We ran rigid-ion Morse (force field) on GeSi3O8 in Immm (at a pressure of 4 GPa) and found that its volume per atom is 8.5 Å³ per atom.

We ran DFT (PBE) on TaNbC2 in C2/m and found that its volume per atom is 11.2 Å³ per atom.

We ran MACE-MPA-0 (machine-learned potential) on In2PSb in R3m (at 2 GPa) and found that its volume per atom is 30.0 Å³ per atom.

When Cd3ZnS4 in P3m1 (+2.4% biaxial strain in the (0001) plane) is calculated with Stillinger-Weber (force field), the volume per atom is 24.2 Å³ per atom.

We ran GFN1-xTB (tight binding) on SnSi2 in Fm-3m and found that its volume per atom is 21.8 Å³ per atom.

When Tb6Gd2Ir5C12 in C2/m is calculated with PBE+U, the volume per atom is 15.3 Å³ per atom.

We ran DFT (PBEsol) on cubic GaP and found that its volume per atom is 20.1 Å³ per atom. When GaP (F-43m) is measured, the volume is 20.24 Å³/atom (diffraction).

When Zn2STe in R3m is calculated with PBE+D3, the volume per atom is 23.7 Å³ per atom.